First-principles data

MgTe (space group P63/mmc), at 4 GPa by LDA → calculated VBM–CBM gap 0.59 eV [observed: MgTe (F-43m) at ambient pressure: band gap = 3.5 eV (quoted in the Experimental column of Table 1)]
AlNbO4 (space group Imm2) by HSE06@PBE → calculated VBM–CBM gap 5.71 eV
Na2InCl3 (space group P-3m1) by HSE06@PBE → calculated VBM–CBM gap 3.39 eV
Mg2HfZrO6 (space group I4/m) by GGA-PBE → calculated VBM–CBM gap 2.03 eV
MgH2SO5 (space group C2/c) by HSE03 → calculated VBM–CBM gap 7.36 eV
HfSSe, freestanding sheet by HSE06@PBE → calculated VBM–CBM gap 1.68 eV
Li2ZrF6 (space group P-31m), +0.5% biaxial strain in the (0001) plane by PBE0@PBE → calculated VBM–CBM gap 10.31 eV
InAlSb2 (space group R3m) by HSE06@PBE → calculated VBM–CBM gap 0.77 eV
CdSn3O4, sheet by HSE06@PBE → calculated VBM–CBM gap 2.61 eV
α-quartz SiO2 (space group P3121), biaxial ε∥ = +0.75%, (0001) plane by HSE06+D3(BJ) → calculated VBM–CBM gap 7.39 eV [observed: unstrained SiO2 (quartz, P3121): band gap = 9.0 eV (approximate)]
alpha-WO3 (space group P4/nmm), biaxial ε∥ = -1.6%, (001) plane by WC → calculated VBM–CBM gap 0.42 eV [observed: unstrained WO3 (phase not stated): band gap = 2.8 eV (orthorhombic)]
CdSnSeTe (space group R3m), at the lattice parameters of PbSnSeTe by GGA-PBE (remark: doubtful: the gap is so narrow that the bands may be crossed or inverted) → calculated VBM–CBM gap 0.04 eV